Computed values

According to PBEsol, ZnFe2S4 (space group Fd-3m) has a mass density of 4.713 g/cm3, a mean NN distance of 2.257 angstrom, a lattice constant a of 9.512 angstrom and an average distance from the Fe site to its 6 nearest neighbors of 2.251 angstrom. According to PBE+D3(BJ), Nb2SeTe3 (space group P3m1) has a mass density of 7.339 g/cm3, a mean NN distance of 2.723 angstrom, a lattice constant a of 3.562 angstrom, a c of 13.34 angstrom and an average distance from the Nb site to its 6 nearest neighbors of 2.741 angstrom. According to PBEsol, tetragonal Zr2GeSiO8 (space group P-4m2, tetragonal) has a mass density of 2.324 g/cm3, a mean NN distance of 1.727 angstrom, a lattice constant a of 5.917 angstrom, a c of 8.390 angstrom and an average distance from the Zr site to its 4 nearest neighbors of 1.942 angstrom. According to PBE, orthorhombic ZrGe2O6 (space group C222, orthorhombic) has a mass density of 3.102 g/cm3, a mean NN distance of 1.776 angstrom, a lattice constant a of 5.493 angstrom, a lattice parameter b of 10.30 angstrom, a c of 6.289 angstrom and an average distance from the Zr site to its 4 nearest neighbors of 1.956 angstrom. At the PBE level, CsGeI2Br (space group C2) shows a mass density of 4.396 g/cm3, a mean NN distance of 3.126 angstrom, a lattice constant a of 8.800 angstrom, a lattice parameter b of 16.14 angstrom, a c of 7.215 angstrom and a β (conventional cell) of 127.3 deg. According to LDA, rhombohedral Cu2CdO4 (space group R3m, rhombohedral) has a mass density of 6.604 g/cm3, a mean NN distance of 1.929 angstrom, a lattice constant a of 5.881 angstrom, a c of 15.29 angstrom and a shortest interatomic distance involving Cu of 1.869 angstrom. According to PBE, rhombohedral CdMgS2 (space group R3m, rhombohedral) has a mass density of 3.399 g/cm3, a mean NN distance of 2.490 angstrom, a lattice constant a of 4.112 angstrom, a c of 20.10 angstrom and an average distance from the Mg site to its 4 nearest neighbors of 2.481 angstrom. According to PBE, rock-salt HfC has a mass density of 12.51 g/cm3, a mean NN distance of 2.329 angstrom, a lattice constant a of 4.659 angstrom and an average distance from the Hf site to its 6 nearest neighbors of 2.329 angstrom. Measurements on it find a density of 12.7 g/cm³ (ceramic, 298 K) and a = 4.638 Å (fcc). According to PBEsol, monoclinic HfNbTi2O8 (space group C2/m, monoclinic) has a mass density of 6.114 g/cm3, a mean NN distance of 1.990 angstrom, a lattice constant a of 9.404 angstrom, a lattice parameter b of 6.103 angstrom, a c of 4.686 angstrom and a β (conventional cell) of 90.27 deg. At the PBEsol level, cubic Ba2ZrNbO6 (space group Fm-3m, cubic) shows a mass density of 6.515 g/cm3, a mean NN distance of 2.214 angstrom, a lattice constant a of 8.270 angstrom and an average distance from the Nb site to its 6 nearest neighbors of 2.026 angstrom. At the PBEsol level, monoclinic GeHf2N4 (space group P21/m, monoclinic) shows a mass density of 7.919 g/cm3, a mean NN distance of 1.943 angstrom, a lattice constant a of 7.933 angstrom, a lattice parameter b of 3.351 angstrom, a c of 8.612 angstrom and a β (conventional cell) of 117.2 deg. At the PBEsol level, TiBiAl2O6 (space group R32) shows a mass density of 6.717 g/cm3, a mean NN distance of 1.946 angstrom, a lattice constant a of 5.215 angstrom, a c of 12.81 angstrom and an average distance from the Ti site to its 12 nearest neighbors of 2.619 angstrom. At the PBE level, cubic PdCoNi2 (space group F-43m, cubic) shows a mass density of 9.514 g/cm3, a mean NN distance of 2.521 angstrom, a lattice constant a of 5.823 angstrom and an average distance from the Pd site to its 8 nearest neighbors of 2.521 angstrom. At the r2SCAN+D3(BJ) level, monoclinic Al8Se5S3 (space group Cm, monoclinic) shows a mass density of 3.092 g/cm3, a mean NN distance of 2.365 angstrom, a lattice constant a of 33.15 angstrom, a lattice parameter b of 3.671 angstrom, a c of 6.351 angstrom and a β (conventional cell) of 100.8 deg. According to PBEsol, cubic InGa3As4 (space group P-43m, cubic) (biaxially strained by +1.2% in the (001) plane) has a mass density of 5.332 g/cm3, a mean NN distance of 2.493 angstrom, a shortest As–neighbor distance in the first coordination shell of 2.476 angstrom, a maximum distance from As to its first-shell neighbors of 2.602 angstrom and a lattice strain perpendicular to the (001) planes of -1.123 %. According to rev-vdW-DF2, trigonal ZnGe2SnO5 (space group P3m1, trigonal) has a mass density of 5.053 g/cm3, a mean NN distance of 2.034 angstrom, a lattice constant a of 3.207 angstrom, a c of 15.10 angstrom and an average distance from the Sn site to its 6 nearest neighbors of 2.117 angstrom. At the r2SCAN+rVV10 level, hexagonal AlBN2 (space group P-6m2, hexagonal) shows a mass density of 2.095 g/cm3, a mean NN distance of 1.650 angstrom, a lattice constant a of 2.859 angstrom, a c of 7.368 angstrom and an average distance from the Al site to its 3 nearest neighbors of 1.650 angstrom. According to PBE, body-centered cubic Ru has a mass density of 11.79 g/cm3, a mean NN distance of 2.644 angstrom, a lattice constant a of 3.053 angstrom and an average distance from the Ru site to its 8 nearest neighbors of 2.644 angstrom. As measured, Ru (hexagonal, P63/mmc) has a density of 12.4 g/cm³. According to rev-vdW-DF2, hexagonal MoWTe4 (space group P-6m2, hexagonal) has a mass density of 8.605 g/cm3, a mean NN distance of 2.734 angstrom, a lattice constant a of 3.535 angstrom, a c of 14.09 angstrom and an average distance from the W site to its 6 nearest neighbors of 2.737 angstrom. At the PBEsol level, Al6AsSb5 (space group Pm) shows a mass density of 4.149 g/cm3, a mean NN distance of 2.601 angstrom, a lattice constant a of 7.451 angstrom, a lattice parameter b of 4.309 angstrom, a c of 10.54 angstrom and a β (conventional cell) of 90.07 deg. At the PBEsol level, tetragonal Co2TlS2 (space group I4/mmm, tetragonal) shows a mass density of 7.603 g/cm3, a mean NN distance of 2.392 angstrom, a lattice constant a of 3.653 angstrom, a c of 12.64 angstrom and an average distance from the Co site to its 4 nearest neighbors of 2.177 angstrom. In experiments on it, a = 3.741, c = 12.956 Å (diffraction). According to PBE, orthorhombic Y2ScBN4 (space group Pmm2, orthorhombic) has a mass density of 4.290 g/cm3, a mean NN distance of 1.946 angstrom, a lattice constant a of 3.656 angstrom, a lattice parameter b of 4.849 angstrom, a c of 6.322 angstrom and an average distance from the B site to its 3 nearest neighbors of 1.873 angstrom. At the rVV10 level, monoclinic SnWS2Se2 (space group Cm, monoclinic) shows a mass density of 6.024 g/cm3, a mean NN distance of 2.503 angstrom, a lattice constant a of 13.28 angstrom, a lattice parameter b of 3.608 angstrom, a c of 6.912 angstrom and a β (conventional cell) of 119.2 deg. According to PBEsol, cubic Sn3Sb4 (space group Fd-3m, cubic) (at 3 gigapascals) has a mass density of 6.362 g/cm3, a mean NN distance of 2.821 angstrom and a shortest interatomic distance involving Sn of 2.778 angstrom.